At the DFT-PBEsol level, In5GaN3As3 (space group P3m1) (at 5 GPa) shows a volume of 16.1 Å³/atom. At the PET-OMAD-S (machine-learned potential) level, distrontium stannate (Sr2SnO4) (space group P4_2/ncm) (biaxially strained by +2.4% in the (001) plane) shows an energy relative to the unstrained cell of 8.234 meV/atom and a mean in-plane stress, positive in tension of 3.590 GPa. According to PBEsol0, ordered InAl0.5Ga0.5Se3 (space group P1) (+0.75% [001] uniaxial strain) has a computed smallest direct gap of 2.548 eV. In the lab, LaVO3 (distorted perovskite) shows an ordered moment of 1.3 μB (for V, 4.2 K, neutron diffraction). According to vdW-DF-C09, LaVO3 (space group Imma) has a density of states within about 0.2 eV of the Fermi level of 0.746 states/eV per atom and a largest spin moment on one atom of 1.192 μB. At the r²SCAN+rVV10+SOC level, UCoGa5 (space group P4/mmm) shows a density of states within about 0.2 eV of the Fermi level of 0.635 states/eV per atom. According to PET-MAD-S 1.6 (machine-learned potential), In3BNAs3 (space group Cm) has a shear modulus (Hill average) of 25.32 GPa, a Young's modulus (Hill average) of 67.53 GPa, a Poisson's ratio (Hill average) of 0.334, a longitudinal speed of sound in a polycrystal of 4.186 km/s, a transverse speed of sound in a polycrystal of 2.092 km/s and an elastic Debye temperature of 252.0 K. In the lab, La4Ti3O12 (R-3) at ambient pressure shows a volume of 12.33 Å³/atom (diffraction). According to DFT-HSE06, La4Ti3O12 (space group R-3) (at 12 GPa) has a volume of 11.5 Å³/atom. According to DFT-r2SCAN, SrZnBiH (space group P3m1) has an elastic constant C33 of 60.73 GPa, an elastic constant C44 of 29.66 GPa, a Poisson's ratio (Hill average) of 0.221, a longitudinal speed of sound in a polycrystal of 3.524 km/s, a transverse speed of sound in a polycrystal of 2.109 km/s and an elastic Debye temperature of 246.2 K. At the DFT (LDA) level, TiNi2Ga (space group P4/mmm) shows a lowest optical phonon at the zone centre (negative if imaginary) of 147.9 cm⁻¹. At the DFT-PBEsol level, Ge2Bi2S5 (space group Cm) shows an electron effective mass of 0.20 m_e. At the DFT-PBEsol level, PdNi3 (space group C2/m) (NSP calculation) (remark: doubtful: the average over energy may be far from the value at the Fermi level itself, and can even change the other way) shows a density of states within about 0.2 eV of the Fermi level of 2.934 states/eV per atom. In the lab, C12H10Cl2HgN2O4 (P-1) at ambient pressure shows a volume of 11.63 Å³/atom (298 K, diffraction). At the r²SCAN+D3(BJ)-ATM level, C12H10Cl2HgN2O4 (space group P-1) (at 1 GPa) shows a volume of 10.5 Å³/atom. According to DFT-PBEsol, Mn3Co2PtNi2 (space group Fmm2) (remark: doubtful) has a formation energy of -0.03 eV/atom. At the MACE-MPA-0 (machine-learned potential) level, Sc2Mn2Ga2C (space group C2/m) (at 10 GPa) shows a volume of 13.6 Å³/atom. At the DFT-PBEsol level, stannite CZGeS (space group I-42m) (+1% [001] uniaxial strain) shows a volume of 18.3 Å³/atom. According to DFT-HSE06, ordered Ba0.5Ca0.5Ta0.5Nb0.5O3 (space group F-43m) ([001] axis strained by +3%, remaining dimensions unchanged) has a computed band gap of 0.00 eV.